PET-OMat-S (machine-learned potential) run on tetragonal W2Ti2CN in I-4m2, No. 119 (remark: without LO-TO splitting) finished: top zone-centre optical mode = 771 1/cm
rev-vdW-DF2 run on 2H-WTe2 in P63/mmc finished: elastic stiffness c33 = 43.96 GPa, elastic stiffness c44 = 16.48 GPa, Poisson's ratio (Hill) = 0.203
PBE+D3(BJ) run on high quartz (silicon dioxide) finished: volume = 14 Å³/atom; vs lab value: volume 13.23 Å³/atom (diffraction)
PBE run on Co3NiSi8 in I4/mmm, +1.5% uniaxial strain along [110], other dimensions held finished: electronic DOS in a window of about ±0.4 eV centered on the Fermi energy = 0.285 states/eV per atom, strain energy per atom = 2.560 meV per atom, uniaxial stress (+ tensile, − compressive) = 4.045 GPa
PBE run on rhombohedral Hg2AsF in R3m, No. 160 finished: heat of formation = -0.4 eV atom⁻¹
PBE run on 4H-ZnS in P63mc, +1.5% biaxial strain in the (0001) plane, other dimensions held finished: hole eff. mass (directional harmonic avg.) = 0.406 m_e, strain energy per atom = 4.563 meV per atom, half-trace of the in-plane stress tensor (compression negative) = 2.384 GPa; vs lab value: unstrained ZnS (phase not stated): hole mass 0.59 m_e
LDA run on monoclinic CoMn4Li7O12 in C2, No. 5, (001) biaxial strain, ε_∥ = +2%, ε_⊥ = 0 (remark: not the ground state) finished: largest local spin magnetic moment μ_spin = 3.370 μB
PBEsol run on cubic Li2Mg in Fd-3m, No. 227, biaxially strained by -1% in the (001) plane finished: electronic DOS in a window of about ±0.2 eV centered on the Fermi energy = 0.524 states/eV per atom, strain energy per atom = 0.638 meV per atom, half-trace of the in-plane stress tensor (compression negative) = -0.423 GPa
optB86b-vdW run on Sn2SSe3 in Pm, +2.4% uniaxial strain along [001] finished: volume = 26 Å³/atom
PBE run on trigonal barium cadmium tantalate in P-3m1, No. 164, biaxially strained by +0.75% in the (0001) plane finished: unit cell dimension a = 5.995 Å, c = 7.316 Å, mass per unit volume = 7.513 g/cm³, mean NN distance = 2.206 Å, minimum first-shell distance around Ba = 2.944 Å, longest Ba–X distance (X = first-shell neighbor) = 3.034 Å; vs lab value: unstrained Ba3CdTa2O9 (P-3m1): a = 5.88, c = 7.21 Å (powder XRD)
PBE run on monoclinic CuLi2TeS3I in Cm, No. 8 finished: volume = 24 Å³/atom
SevenNet-l3i5 (machine-learned potential) run on Au6HgSn in R-3m finished: lowest optical phonon frequency at Γ (imaginary shown as negative) = 12.89 1/cm
PBE run on tetragonal ordered Ga0.8Al0.2As in I-4m2, No. 119, constrained to the Ga4AlP5 lattice (remark: without LO-TO splitting) finished: top zone-centre optical mode = 417 1/cm
r2SCAN run on cubic Co3As4O6F6 in I-43m, No. 217 finished: net magnetic moment μ = 0.2 μB/atom
r2SCAN run on Hf2Zr3Ti3Si8 in Pmm2, at 6 GPa finished: unit cell dimension a = 3.711 Å, b-axis lattice constant = 7.466 Å, c = 9.263 Å, mass per unit volume = 6.463 g/cm³, mean NN distance = 2.619 Å, minimum first-shell distance around Hf = 2.646 Å
PBE+D3(BJ) run on tetragonal tungsten triselenide in P4/ncc, No. 130, (001) biaxial strain, ε_∥ = -3%, ε_⊥ = 0 finished: mean NN distance = 2.333 Å, minimum first-shell distance around W = 2.247 Å, longest W–X distance (X = first-shell neighbor) = 2.419 Å
PBE run on zinc-blende ZnTe, biaxially strained by -1% in the (001) plane (remark: without LO-TO splitting) finished: top zone-centre optical mode = 171 1/cm; vs lab value: unstrained ZnTe (zinc blende, F-43m): highest zone-centre phonon 177 cm⁻¹ (single crystal, 300 K, off-resonance Raman)
PET-MAD-S 1.6 (machine-learned potential) run on AuCu3-type Pb3La finished: volume = 30 Å³/atom; vs lab value: volume 30.16 Å³/atom (diffraction)
PBE run on PbSb2O6-type SrSb2O6 in P-31m, -2.4% biaxial strain in the (0001) plane finished: out-of-plane strain normal to (0001) = 2.279 %
r2SCAN run on monoclinic NbTi3O8 in P2/m, No. 10 (remark: doubtful) finished: electronic DOS in a window of about ±0.4 eV centered on the Fermi energy = 0.314 states/eV per atom
GFN1-xTB (tight binding) run on WMo3S8 in P-6m2, +2% biaxial strain in the (0001) plane (remark: doubtful: it relaxed to a cell whose proportions differ from the given one's by over 8%) finished: calculated minimum direct energy gap = 0.698 eV
rSCAN run on monoclinic VMo2WTe8 in Pm, No. 6 (remark: doubtful: it includes the strain energy of another functional's geometry) finished: heat of formation = -0.2 eV atom⁻¹
PBE run on monoclinic BaSb2 in P21/m, No. 11 finished: volume = 36 Å³/atom
PET-OMat-S (machine-learned potential) run on triclinic Si6C4SnGe in P1, No. 1, biaxially strained by -0.5% in the (001) plane finished: volume = 14 Å³/atom
RPBE run on orthorhombic Ti2ZrBa3O9 in Pmm2, No. 25, at 8 GPa (remark: doubtful) finished: electron band mass = 1.19 m_e
LDA run on rhombohedral SnMg2SiO6 in R3, No. 146 finished: calculated minimum direct energy gap = 3.567 eV
LDA (VWN) run on hexagonal MoSeTe in P63mc, No. 186 finished: hole eff. mass (directional harmonic avg.) = 1.163 m_e
PBEsol run on monoclinic NbV2TiS8 in Pm, No. 6 finished: calculated band gap E_g = 0.0 eV
SevenNet-0 (machine-learned potential) run on tetragonal NbLaSr2O6 in P4/mmm, No. 123 finished: lowest optical phonon frequency at Γ (imaginary shown as negative) = -279.1 1/cm
GFN1-xTB (tight binding) run on hexagonal MoZrS4 in P-6m2, No. 187 (remark: doubtful: it relaxed to a cell whose proportions differ from the given one's by over 8%) finished: bulk elastic modulus = 53 GPa
PBE run on trigonal Cd2AsCl in P3m1, No. 156, biaxially strained by +2.4% in the (0001) plane finished: lowest optical phonon frequency at Γ (imaginary shown as negative) = 27.46 1/cm
r2SCAN run on tetragonal WTiO5 in I4mm, No. 107 finished: volume = 17 Å³/atom